Relaxed structures from a DFT study of C on Ti's site in BaTiO3 (P4mm)

They can include metastable forms and reference structures, such as a clean host or a free molecule. Learned potentials proposed many of the starting structures, and made any amorphous part.

A periodic cell (Ba12CO36Ti11), relaxed in r2SCAN with forces of up to 0.29 eV/Å left:
60
Lattice="-3.972 -7.944 -4.1134 3.972 -7.944 4.1134 -7.944 3.972 4.1134" pbc="T T T"
C -2.552 -5.368 -2.583
Ti -6.089 -5.933 -2.118
O -3.636 -5.864 -2.083
O -2.063 -4.268 -2.096
O -1.96 -8.17 -2.023
O -5.847 -7.9 -2.016
O -7.897 -5.933 -1.997
Ba -3.871 -7.905 -0.08
Ba -3.943 -3.996 0.013
O -1.933 -13.885 0.14
O -5.907 -9.913 0.075
O -5.876 -5.977 0.07
Ba -8.005 -3.907 0.078
O -5.879 -2.015 0.075
O -1.951 -2.031 0.051
O -2.006 -9.951 0.174
O -1.972 -5.973 0.308
Ti -5.972 -9.91 1.867
Ti -5.95 -5.959 1.943
Ti -9.99 -5.948 1.882
Ti -1.97 -2.02 1.928
Ti -2.021 -9.93 2.032
O -7.872 -6.005 2.035
Ti -5.944 -1.996 1.955
O -1.92 -11.948 2.145
O 0.06 -9.965 2.11
O -7.884 -9.933 2.12
O -5.913 -7.984 2.123
O 2.022 -7.968 2.11
Ti -2.011 -5.981 2.065
O -5.868 -4.023 2.097
O 2 -4.035 2.083
O 0.017 -2.054 2.069
O -7.7 -1.999 2.109
O -3.847 -1.969 2.111
O -5.873 0.022 2.093
O -5.953 -11.89 2.156
O -3.964 -9.957 2.171
O -1.953 -7.989 2.182
O -3.951 -6.001 2.172
O 0.067 -5.99 2.158
O -1.959 -3.96 2.151
Ba -8.053 -7.812 3.967
Ba -8.021 -3.913 3.999
Ba -7.994 -0.108 4.039
Ba -7.923 -11.885 4.126
Ba -3.977 -7.973 4.131
Ba 0.004 -7.942 4.115
Ba -3.969 -3.975 4.083
Ba -0.003 -3.973 4.102
Ba -3.952 -0.002 4.068
O -5.963 1.934 4.125
O -5.964 -5.973 4.238
O -5.9 -2.009 4.236
O -1.97 -5.943 4.276
O -6.053 -9.812 4.529
Ti -2.075 -5.981 6.133
Ti -6.019 -5.807 6.076
Ti -5.98 -1.931 6.075
O -3.984 -6.032 6.219
